Calculations on cubic perovskite FeO3Sr with GGA-PBEsol yield a net magnetization of 0.68 μB/atom. In the lab, it shows a saturation moment per atom of 0.7 μB (in a saturating field, 4 K, pulsed-field magnetization along [111]).
With GGA-PBEsol, we obtain for ordered Mg0.2Zn0.8Se0.2Te0.8 [Imm2] a S-wave velocity of the polycrystalline material of 1.977 km s⁻¹ and a ΘD (elastic) of 217.7 K.
Calculations on LiNaTe [P4_2/mmc] with HSE06 hybrid DFT yield a theoretical min. direct gap of 3.261 eV.
Calculations on ordered Ga2S2Te0.5Se0.5 [Imm2] with PET-OMAD-S (machine-learned potential) yield an incompressibility of 27 GPa.
Calculations on ordered Mg0.2Cd0.8S0.6Te0.4 [R3m] with HSEsol yield a me* of 0.16 m0.
Calculations on GaSe3Y [R3m] with rev-vdW-DF2 yield an incompressibility of 36 GPa.
Calculations on CoGaK2O4 [Pm] with GGA-PBEsol yield a S-wave velocity of the polycrystalline material of 2.243 km s⁻¹ and a ΘD (elastic) of 288.3 K.
With r2SCAN meta-GGA, we obtain for CoRuSc2 [Fm-3m] an atomic volume of 15.7 Å³ per atom.
Calculations on cubic CaF6Zr with GGA-PBEsol yield an enthalpy of formation of -3.86 eV/atom.
With SCAN+rVV10, we obtain for Rb2AsF5 [I4mm] an atomic volume of 18.4 Å³ per atom.
With EAM (force field), we obtain for CoPt8 [I4/mmm] a lowest optical-branch frequency at the BZ center (negative for an imaginary mode) of 82.07 cm-1.
With HSE06 hybrid DFT, we obtain for CdGa4O10Pb3 [P1] a theoretical min. direct gap of 3.606 eV.